Calculated properties

compound, symmetry, system, method, remark, result, experiment
SrCa4S5, C2/m, "(010)-oriented surface, 8.1 Å thick film", HISS, doubtful: it includes the strain energy of another functional's geometry, surface energy γ 0.97 J m⁻², -
VNiPd6, P4/mmm, -, PBEsol, -, lattice parameter a 5.392 angstrom; length of lattice vector c 3.793 angstrom; density ρ 11.26 g/cm3; average nearest-neighbor distance 2.681 angstrom; mean separation ⟨d⟩ between nickel and its 12 closest neighbors 2.699 angstrom, -
TiNi5, Cmmm, -, r2SCAN, -, θ_D^el 483.9 K, -
La3NiSi3, Imm2, "(010) surface, 4.3 Å film", HSE06, doubtful: it includes the strain energy of another functional's geometry, surface energy γ 1.25 J m⁻², -
Mn3N, P-6m2, "(11-20)-oriented surface, 6.4 Å thick film", PBEsol, doubtful, surface energy γ 3.65 J m⁻², -
Sn4SSe7, -, "bismuth substituting for selenium (site 7 of 7) in a sheet, 1/21 substitution", HSE06, doubtful, substitution energy E_sub 1.95 eV, -
PbSnS2, P-1, -, sX-LDA, -, calculated electronic gap between occupied and empty levels 0.000 eV, -
Cu2ZnAlSe4, I-42m, "silicon substituting for aluminum, 1/4 substitution", r2SCAN, -, substitution energy E_sub 1.12 eV, -
Sc2MnPd9, P4/mmm, "neutral manganese-on-palladium antisite (site 1 of 4), 24-atom host supercell", PBEsol+DMFT, -, largest lasting magnetic moment of any d shell in the paramagnetic regime 4.064 Bohr magnetons; max. d-shell μ_inst 4.140 Bohr magnetons, -
Na2LiCa6N3Se3, C2/m, -, HSE06, doubtful: it includes the strain energy of another functional's geometry, mixing energy relative to LiCa2NSe and NaCa2NSe in the P4/mmm structure -1.615 meV/atom, -
SrCuSeF, P4/nmm, "sodium substituting for strontium, 25% Na doping", WC, -, calculated largest gap near E_F 1.279 eV; calculated electronic gap between occupied and empty levels 0.000 eV, "SrCuSeF (P4/nmm): optical gap 2.8 eV (at an unstated temperature, by optical transmission, on a film)"
BaIrIn2, R3m, "(11-20)-oriented surface, 7.0 Å thick film", LDA, -, electron work function 2.37 eV, -
CaAl3Ge, P1, "neutral aluminum-on-germanium antisite, 25 atoms per supercell, pure elements as reference", PBEsol, -, formation energy E_f 0.37 eV, -
TiZn3, P6_3/mmc, "(0001)-oriented surface, 4.3 Å thick film", LDA, doubtful: it includes the strain energy of another functional's geometry, surface energy γ 1.62 J m⁻², -
YSc2N3, Cmcm, "carbon substituting for nitrogen (next to 4 Sc and 1 Y), 1/18 substitution", MACE-MPA-0 (machine-learned potential), -, substitution energy E_sub 3.91 eV, -
ScAl2B3N6, P31m, -, vdW-DF3-opt2, doubtful: the cell and its end members may not have kept one structure, mixing energy relative to AlBN2 and ScBN2 in the P3m1 structure 10.38 meV/atom, -
Hf3Cu4Si4, C2/m, -, PBEsol, -, "near-Fermi-level density of states (DOS, window half-width ≈ 0.4 eV) 0.392 states/eV per atom", -
TiW2Al5, P4/mmm, -, PBEsol, -, "near-Fermi-level density of states (DOS, window half-width ≈ 0.4 eV) 0.627 states/eV per atom", -
BaSrIrBiO6, P1, -, HSE06, doubtful, calculated electronic band gap 1.00 eV, -
orthorhombic magnesium germanium nitride, Pna2_1, "ruthenium substituting for germanium, 1/8 substitution", optB88-vdW, doubtful: it includes the strain energy of another functional's geometry, substitution energy E_sub 3.15 eV, -
Ba2Sr6Ca, C2/m, "(100) surface, 12.5 Å film", HSE06, -, calculated electronic band gap 0.00 eV, -
Ba2Cu2O3, C2/m, -, SG4, -, calculated min. direct gap 1.990 eV, -
CaPdCd, Pnma, "(001)-oriented surface, 8.4 Å thick film", optB88-vdW, -, calculated electronic band gap 0.00 eV, -
ruthenium dioxide (RuO2), Pa-3, "carbon substituting for oxygen, 1/16 substitution", r2SCAN+rVV10, -, "near-Fermi-level density of states (DOS, window half-width ≈ 0.4 eV) 0.521 states/eV per atom", -